First-principles data

DFT-HSE06 predicts that Hg substituting for Cd (site 5 of 5) in Cd8Se3Te5 (space group Cm) (1 in 16) has a computed max. energy gap near E<sub>F</sub> of 1.244 eV and a computed electronic gap between occupied and empty levels of 1.244 eV.

DFT-HSE06 predicts that a neutral Sc vacancy (site 2 of 2) in Sc2In3AlN6 (space group Pmm2) (48-atom cell) has a computed max. energy gap near E<sub>F</sub> of 1.048 eV, a computed electronic gap between occupied and empty levels of 0.000 eV and a largest atomic spin magnetic moment of 0.449 Bohr magnetons.

LAK gives Be at the Sb position (next to 3 Se and 3 Te) in rhombohedral Sb<sub>2</sub>Se<sub>2</sub>Te (space group R3m) (with 7.14% beryllium) a computed max. energy gap near E<sub>F</sub> of 0.570 eV and a computed electronic gap between occupied and empty levels of 0.000 eV.

GW (G0W0 from r2SCAN) predicts that cubic TaCoGe (space group F-43m) has a computed max. energy gap near E<sub>F</sub> of 1.377 eV and a computed electronic gap between occupied and empty levels of 1.377 eV.

GW (G0W0 from r2SCAN) gives S substituting for O (site 3 of 4) in K2CdP2O7 (space group C2/c) (1 in 14) a computed max. energy gap near E<sub>F</sub> of 5.514 eV and a computed electronic gap between occupied and empty levels of 5.514 eV.

r2SCAN+D4 gives a neutral Ga vacancy (site 2 of 3) in Ga3Al5P7As (space group R3m) (48-atom cell) a computed max. energy gap near E<sub>F</sub> of 1.264 eV and a computed electronic gap between occupied and empty levels of 0.000 eV.

DFT-HSE06 predicts that Sn at the Al position (site 6 of 6) in rhombohedral GaAl<sub>6</sub>P<sub>2</sub>As<sub>5</sub> (space group R3m) (1 out of 18) (remark: doubtful: the k-mesh, or the interpolation on it, may be too coarse) has a computed max. energy gap near E<sub>F</sub> of 1.212 eV, a total spin magnetic moment of the cell of 1 Bohr magnetons and a largest atomic spin magnetic moment of 0.154 Bohr magnetons.

DFT-PBEsol predicts that tetragonal Mg<sub>3</sub>In<sub>2</sub>Ge<sub>3</sub>N<sub>8</sub> (space group P-4) has a computed max. energy gap near E<sub>F</sub> of 1.394 eV and a computed electronic gap between occupied and empty levels of 1.394 eV.

GW (G0W0 from r2SCAN) predicts that Se at the Te position (next to 3 Pb and 3 Sn) in rhombohedral Pb<sub>3</sub>SnTe<sub>4</sub> (space group R-3m) (1 out of 16) (remark: doubtful: the cells may differ in a second way, such as a distortion that only some of them made, so their differences needn't come from the stated change) has a computed max. energy gap near E<sub>F</sub> of 0.703 eV and a computed electronic gap between occupied and empty levels of 0.703 eV.

DFT-HSE06 predicts that a neutral Fe vacancy in LiLa2FeO6 (space group R-3) (40-atom cell) (remark: not the ground state) has a computed max. energy gap near E<sub>F</sub> of 1.895 eV, a computed electronic gap between occupied and empty levels of 1.895 eV, a total spin magnetic moment of the cell of 14 Bohr magnetons and a largest atomic spin magnetic moment of 2.792 Bohr magnetons.

DD-r2SCANH predicts that ZnCrPO5 (space group P-1) has a computed max. energy gap near E<sub>F</sub> of 5.182 eV, a computed electronic gap between occupied and empty levels of 5.182 eV and a largest atomic spin magnetic moment of 2.848 Bohr magnetons.

DFT-HSE06 gives monoclinic ordered MgGe<sub>0.5</sub>Si<sub>0.5</sub>O<sub>3</sub> (space group P2<sub>1</sub>/c) a computed max. energy gap near E<sub>F</sub> of 6.173 eV and a computed electronic gap between occupied and empty levels of 6.173 eV.

B1WC predicts that a neutral missing S atom in monoclinic MgPbSSe (space group P2/m) (cell size N<sub>atoms</sub> = 32) has a computed max. energy gap near E<sub>F</sub> of 1.196 eV and a computed electronic gap between occupied and empty levels of 1.196 eV.

r2SCAN+D3(BJ)-ATM gives Sn substituting for Ge (site 2 of 3) in CaGeO3 wollastonite (space group P-1) (1 in 6) a computed max. energy gap near E<sub>F</sub> of 3.814 eV and a computed electronic gap between occupied and empty levels of 3.814 eV.

HISS gives pyrite-type GeN<sub>2</sub> (space group Pa-3) a computed max. energy gap near E<sub>F</sub> of 4.633 eV and a computed electronic gap between occupied and empty levels of 4.633 eV.

HISS predicts that Cr at the Ag position in chalcopyrite AgAlTe<sub>2</sub> (1 out of 8) has a computed max. energy gap near E<sub>F</sub> of 2.057 eV, a computed electronic gap between occupied and empty levels of 2.057 eV, a total spin magnetic moment of the cell of 5 Bohr magnetons and a largest atomic spin magnetic moment of 4.394 Bohr magnetons. When undoped AgAlTe2 (I-42d) is measured, the band gap is 2.27 eV.

HSE12 gives a neutral missing O atom (4-fold site) in triclinic Mn<sub>2</sub>V<sub>2</sub>O<sub>7</sub> (space group P-1) (cell size N<sub>atoms</sub> = 66) (remark: doubtful) a computed max. energy gap near E<sub>F</sub> of 1.194 eV. When undoped Mn2V2O7 (beta, monoclinic thortveitite-like, C2/m) is measured, the band gap is 1.75 eV (powder, UV-vis diffuse reflectance).

DFT-HSE06 gives orthorhombic ordered CdS<sub>0.125</sub>Te<sub>0.875</sub> (space group Amm2) a computed max. energy gap near E<sub>F</sub> of 1.379 eV and a computed electronic gap between occupied and empty levels of 1.379 eV.

DFT-HSE06 gives a neutral Se antisite on the Ge site in tetragonal Mg<sub>2</sub>GeSe<sub>4</sub> (space group I-42m) (cell size N<sub>atoms</sub> = 35) a computed max. energy gap near E<sub>F</sub> of 1.686 eV and a computed electronic gap between occupied and empty levels of 1.686 eV. When undoped Mg2GeSe4 (orthorhombic, Pnma) is measured, the band gap is 2.02 eV (single crystal).

DFT-HSE06 predicts that a neutral Cu vacancy in Ba2ThCu2Se5 (space group C2/m) (30-atom cell) has a computed max. energy gap near E<sub>F</sub> of 1.458 eV and a computed electronic gap between occupied and empty levels of 0.000 eV.

DFT-HSE06 predicts that V substituting for W in WN2 (space group Fd-3m) (12.5% V) has a computed max. energy gap near E<sub>F</sub> of 1.027 eV, a computed electronic gap between occupied and empty levels of 0.000 eV and a largest atomic spin magnetic moment of 0.136 Bohr magnetons.

RS-DDH gives Y at the Sc position in rhombohedral LaScB<sub>2</sub>O<sub>6</sub> (space group R-3) (1 out of 4) a computed max. energy gap near E<sub>F</sub> of 7.665 eV and a computed electronic gap between occupied and empty levels of 7.665 eV.

PBE0-1/3 gives trigonal GeBi<sub>4</sub>Se<sub>7</sub> (space group P-3m1) a computed max. energy gap near E<sub>F</sub> of 1.928 eV and a computed electronic gap between occupied and empty levels of 1.928 eV.

DFT-HSE06 gives orthorhombic CaAgAsO<sub>4</sub> (space group Cmcm) a computed max. energy gap near E<sub>F</sub> of 3.161 eV and a computed electronic gap between occupied and empty levels of 3.161 eV.

DFT-HSE06 gives a neutral missing S atom in a sheet of Hf<sub>2</sub>TiS<sub>6</sub> (cell size N<sub>atoms</sub> = 36) (remark: doubtful) a computed max. energy gap near E<sub>F</sub> of 1.094 eV.

DFT-r2SCAN gives Sr2InNbO6 (space group P21/c) a computed max. energy gap near E<sub>F</sub> of 4.222 eV and a computed electronic gap between occupied and empty levels of 4.222 eV.

DFT-HSE06 gives Pt substituting for Li in LiSr3NbO6 (space group R-3c) (1 in 4) a computed max. energy gap near E<sub>F</sub> of 2.535 eV, a computed electronic gap between occupied and empty levels of 2.535 eV, a total spin magnetic moment of the cell of 1 Bohr magnetons and a largest atomic spin magnetic moment of 0.680 Bohr magnetons.

PBE0 gives SrNbNO2 (space group Ima2) a computed max. energy gap near E<sub>F</sub> of 3.349 eV and a computed electronic gap between occupied and empty levels of 3.349 eV. When SrNbNO2 (alloy, I4/mcm) is measured, the band gap is 1.9 eV (optical absorption edge).

DFT-HSE06 predicts that a neutral missing Zn atom (next to 2 Se and 2 Te) in orthorhombic ordered ZnSe<sub>0.75</sub>Te<sub>0.25</sub> (space group Amm2) (cell size N<sub>atoms</sub> = 32) has a computed max. energy gap near E<sub>F</sub> of 1.513 eV and a computed electronic gap between occupied and empty levels of 0.000 eV.

DFT-HSE06 gives Bi at the Sb position in monoclinic SrAuSbTe<sub>3</sub> (space group P2<sub>1</sub>/m) (1 out of 4) a computed max. energy gap near E<sub>F</sub> of 0.953 eV and a computed electronic gap between occupied and empty levels of 0.953 eV.

DFT (LDA) predicts that In at the Ga position (site 1 of 2) in rhombohedral Ga<sub>3</sub>Al<sub>4</sub>N<sub>7</sub> (space group R-3m) (with 16.7% indium) has a computed max. energy gap near E<sub>F</sub> of 2.320 eV and a computed electronic gap between occupied and empty levels of 2.320 eV.

DFT-r2SCAN predicts that trigonal Cd<sub>6</sub>S<sub>4</sub>SeTe (space group P3m1) has a computed max. energy gap near E<sub>F</sub> of 0.312 eV and a computed electronic gap between occupied and empty levels of 0.312 eV.